DFT results

r2SCAN run on PtS in P42/mmc, #131 finished: theoretical smallest valence-to-conduction band gap at the same k-point = 0.694 eV [experiment: optical gap = 0.8 eV (tetragonal, B17, polycrystal)]
PBE0@PBE run on ordered Hf0.25Zr0.75Se2 in P-3m1, #164, sheet, 1L finished: theoretical smallest valence-to-conduction band gap at the same k-point = 1.918 eV
HSE06@PBE run on diamond (C), (1 1 1)-oriented surface, hydrogen-terminated film, 14.4 Å thick finished: theoretical smallest valence-to-conduction band gap at the same k-point = 3.323 eV [experiment: bulk C (diamond, Fd-3m): smallest direct gap = 7.3 eV (298 K)]
HSE06@PBE run on GeSiO4 in P2/c, (001) surface, 9.3 Å film finished: theoretical smallest valence-to-conduction band gap at the same k-point = 5.346 eV
HSE06@PBE run on MgSiO3 in C2/m, #12, (1 0 0)-oriented surface, film 6.3 angstroms in thickness finished: theoretical smallest valence-to-conduction band gap at the same k-point = 6.720 eV [experiment: bulk MgSiO3 (enstatite, Pbca): band gap = 8.8 eV (300 K, normal-incidence specular reflectance)]
PBE run on α-quartz SiO2 finished: theoretical smallest valence-to-conduction band gap at the same k-point = 5.994 eV [experiment: SiO2 (P42/mnm): optical gap = 8.75 eV (single crystal, 290 K, optical absorption threshold)]
vdW-DF-cx run on WSSe in P-3m1, #164, sheet, 2 layers thick finished: theoretical smallest valence-to-conduction band gap at the same k-point = 1.745 eV [experiment: WSSe (alloy, P63/mmc): optical gap = 1.77 eV (1 layer, micro-photoluminescence peak)]
PBE+D3(BJ) run on BiSrBaCl in P4/mmm, #123, (1 1 0)-oriented surface, film 13.2 angstroms in thickness finished: theoretical smallest valence-to-conduction band gap at the same k-point = 0.432 eV
GLLB-SC run on CdPbSeTe in R3m, #160 finished: theoretical smallest valence-to-conduction band gap at the same k-point = 1.250 eV
PBE0@PBE run on GaP, (1 1 0)-oriented surface, film 9.6 angstroms in thickness finished: theoretical smallest valence-to-conduction band gap at the same k-point = 3.043 eV [experiment: bulk GaP (F-43m): smallest direct gap = 2.8 eV]
HSE06 run on BeK4PAs in R3m, #160, (11-20)-oriented surface, film 5.7 angstroms in thickness finished: theoretical smallest valence-to-conduction band gap at the same k-point = 0.929 eV
PBE run on ordered InAs0.6Sb0.4 in Imm2, #44, (1 0 0)-oriented surface, film 4.5 angstroms in thickness finished: theoretical smallest valence-to-conduction band gap at the same k-point = 1.423 eV [experiment: InAs0.6Sb0.4 (random alloy without CuPt ordering, F-43m): band gap = 0.12 eV (film, 13 K, photoluminescence)]
HSE06@PBE run on Sb2Se3 in Pnma, #62, sheet, 2 layers thick finished: theoretical smallest valence-to-conduction band gap at the same k-point = 1.357 eV [experiment: bulk Sb2Se3 (orthorhombic, Pnma): smallest direct gap = 1.17 eV (298 K)]
HSE06@PBE run on Ta2O5 in Pmmn, #59, (0 1 0)-oriented surface, film 6.5 angstroms in thickness finished: theoretical smallest valence-to-conduction band gap at the same k-point = 4.798 eV [experiment: bulk Ta2O5 (Amm2): band gap = 4.0 eV (powder, diffuse reflectance)]
PBE0@PBE run on InGaS2 in R3m, sheet, 2 layers finished: theoretical smallest valence-to-conduction band gap at the same k-point = 2.984 eV
PBEsol run on ordered Cd0.5Zn0.5Se in Cm, #8, (0 1 0)-oriented surface, film 6.2 angstroms in thickness finished: theoretical smallest valence-to-conduction band gap at the same k-point = 1.921 eV [experiment: bulk Cd0.5Zn0.5Se (alloy, F-43m): band gap = 2.1 eV (experimental value quoted from Adachi's 2009 compilation)]
HSE06@PBE run on ordered CdSe0.25Te0.75 in Cm, #8, (0 1 0)-oriented surface, film 4.6 angstroms in thickness finished: theoretical smallest valence-to-conduction band gap at the same k-point = 2.835 eV
HSE06@PBE run on Ga2InPAs2 in I-4m2, #119, (1 0 0)-oriented surface, film 8.1 angstroms in thickness finished: theoretical smallest valence-to-conduction band gap at the same k-point = 1.718 eV
PBE+D3(BJ) run on HfCdCl6 in R3, #146 finished: theoretical smallest valence-to-conduction band gap at the same k-point = 3.704 eV
HSE06@PBE run on SnNa4S4 in P-421c, #114, (0 0 1)-oriented surface, film 3.5 angstroms in thickness finished: theoretical smallest valence-to-conduction band gap at the same k-point = 3.148 eV
HSE06@PBE run on Ge2N2O in Cc, (010) surface, 5.4 Å film finished: theoretical smallest valence-to-conduction band gap at the same k-point = 4.093 eV
HSE06@PBE run on SnSiO4 in Pmn21 finished: theoretical smallest valence-to-conduction band gap at the same k-point = 3.540 eV
HSE06 run on Zn2MgO3, (010) film, around 15 Å thick, {110} surface in the parent cubic setting finished: theoretical smallest valence-to-conduction band gap at the same k-point = 3.216 eV
HSE06@PBE run on BiLiSeTe in Pmn21, #31, (1 0 0)-oriented surface, film 6.7 angstroms in thickness finished: theoretical smallest valence-to-conduction band gap at the same k-point = 1.176 eV
HSEsol run on clinopyroxene MgGeO3 in C2/c, #15, (0 0 1)-oriented surface, film 10.3 angstroms in thickness finished: theoretical smallest valence-to-conduction band gap at the same k-point = 3.774 eV [experiment: bulk MgGeO3 (Pbca): optical gap = 5.68 eV (polycrystal, 295 K, diffuse reflectance)]
HSE06+D3(BJ) run on Al2GaP2As in P3m1, (11-20) surface, 5.9 Å film finished: theoretical smallest valence-to-conduction band gap at the same k-point = 1.150 eV
HSE06@PBE run on GaIn2P2As in Imm2, #44, (0 1 0)-oriented surface, film 18.4 angstroms in thickness finished: theoretical smallest valence-to-conduction band gap at the same k-point = 1.472 eV
HSE06@PBE run on NaMgF3 in Pnma, (001) surface, 10.7 Å film finished: theoretical smallest valence-to-conduction band gap at the same k-point = 8.133 eV
r2SCAN run on GaIn2Sc3N6 in C2/m, #12 finished: theoretical smallest valence-to-conduction band gap at the same k-point = 2.583 eV
PBEsol+D3(BJ) run on ordered In0.75Ga0.25N in Cm, #8, (0 1 0)-oriented surface, film 3.5 angstroms in thickness finished: theoretical smallest valence-to-conduction band gap at the same k-point = 1.585 eV
HSE06@PBE run on Na3As-type Na3P, (0001)-oriented surface, film 8.8 angstroms in thickness (remark: doubtful: the k-mesh, or the interpolation on it, may be too coarse) finished: theoretical smallest valence-to-conduction band gap at the same k-point = 1.106 eV
revTPSS run on CsKSe in F-43m finished: theoretical smallest valence-to-conduction band gap at the same k-point = 2.755 eV